| crystal | space group | case | functional | remark | computed smallest direct gap [eV] | measured |
|---|---|---|---|---|---|---|
| K₂AuP | Cmcm, orthorhombic | - | PBEsol+D3(BJ) | - | 0.824 | - |
| WAlO₄ | C2/m, monoclinic | -2% biaxial strain in the (001) plane | r2SCAN+SOC | - | 1.383 | - |
| BiSbSTe2 | Cm | +2% uniaxial strain along [010] | RS-DDH | - | 0.522 | - |
| KBrCl2 | R-3m | +4.5% shear strain between [1-100] and [0001] | DFT-r2SCAN | - | 2.913 | - |
| wurtzite GaP | P63mc | +3% biaxial strain in the (11-20) plane, other dimensions held | B3LYP | - | 2.327 | GaP (wurtzite, P63mc): band gap = 2.13 eV (nanostructure, 4 K) |
| HgZnSeS | Cc | - | DFT (LDA) | doubtful: the gap is so narrow that the bands may be crossed or inverted | 0.095 | - |
| Y₂PbSnO₆ | R3̄, rhombohedral | - | BLYP | - | 2.897 | - |
| delafossite AgAlO₂ | R3̄m, rhombohedral | - | PBEsol+D3(BJ) | - | 2.779 | - |